DFT results

[r2SCAN] V3W3Si2 (R32): V/N = 13.7 Å3/atom
[r2SCAN] AlHf5Sn3 (P63/mcm, no. 193): V/N = 20.8 Å3/atom
[r2SCAN] CuNi3Sn3Zr3 (P3m1, no. 156): V/N = 17.8 Å3/atom
[r2SCAN] Re3Se6Tl2 (C2/c, no. 15): V/N = 24.6 Å3/atom; vs measured: volume = 23.44 Å³/atom (diffraction)
[r²SCAN+rVV10] ClCs3I2 (P-3m1, no. 164): V/N = 43.0 Å3/atom
[r2SCAN] TiNi6Si (Fm-3m): V/N = 10.9 Å3/atom
[r2SCAN] Th2Pt4B4C2H (Cm, no. 8), without spin polarization: V/N = 12.5 Å3/atom
[r²SCAN+rVV10] BaSeS (P-1): V/N = 31.1 Å3/atom
[rev-vdW-DF2] PdAu2TiO6 (C2/m): V/N = 12.9 Å3/atom
[r2SCAN] Si2V2YZr (P4mm, no. 99): V/N = 17.6 Å3/atom
[r²SCAN+rVV10] CoIrK2S4 (C2/m, no. 12), without spin polarization: V/N = 19.2 Å3/atom
[PBEsol] Th3Ir3Sn2Ge (Amm2): V/N = 21.4 Å3/atom
[r²SCAN+rVV10] Li4TeI2 (P-3m1): V/N = 27.9 Å3/atom
[r2SCAN] HoOCl (P4/nmm): V/N = 16.6 Å3/atom; vs measured: volume = 16.68 Å³/atom (diffraction)
[r²SCAN+rVV10] IO6Sb (P312, no. 149): V/N = 14.3 Å3/atom
[r2SCAN] Cu2Si2Th (I4/mmm, no. 139): V/N = 16.5 Å3/atom
[r2SCAN] fluorite-type Al2Pt (Fm-3m, no. 225): V/N = 17.1 Å3/atom; vs measured: volume = 17.20 Å³/atom (diffraction)
[r2SCAN] Ni3Pd2Sb6 (P-3m1, no. 164): V/N = 19.4 Å3/atom
[r2SCAN] GaPt (Pm-3m, no. 221): V/N = 14.8 Å3/atom
[r2SCAN] Zr3Be4 (Immm): V/N = 15.1 Å3/atom
[PBE] K2Th5Si12 (Immm): V/N = 22.6 Å3/atom
[r²SCAN+rVV10] NbNiSe6Ti (P3m1, no. 156): V/N = 21.0 Å3/atom
[r2SCAN] CuHfSi2 (P4/nmm, no. 129): V/N = 15.1 Å3/atom
[r²SCAN+rVV10] CaHRaSb (P4/nmm, no. 129): V/N = 28.6 Å3/atom
[r²SCAN+rVV10] Cs2SSe (Pmc21, no. 26): V/N = 35.5 Å3/atom
[r2SCAN] Hg4OF6 (P42/nmc): V/N = 15.2 Å3/atom; vs measured: Hg4OF6 (P63mc): volume = 14.19 Å³/atom (diffraction)
[r²SCAN+rVV10] LiRhBi (P4/nmm): V/N = 18.9 Å3/atom
[r²SCANh] YPtSb (F-43m): V/N = 23.6 Å3/atom; vs measured: volume = 23.05 Å³/atom (diffraction)
[r²SCAN+rVV10] CsGe5Ir3 (P6/mmm, no. 191): V/N = 23.3 Å3/atom
[r²SCAN+rVV10] Ge2N4Zr (R-3m, no. 166): V/N = 12.0 Å3/atom
[r2SCAN] F5PtRh (Imma, no. 74): V/N = 15.4 Å3/atom
[r2SCAN] BIn2Pt6Sn2 (R-3m, no. 166): V/N = 18.5 Å3/atom